First-principles data

crystal  space group  theory  volume [Å³/atom]  experimental value
V$_4$SrO$_9$  P4/n  r2SCANh  13.2  volume 13.19 Å³/atom (diffraction)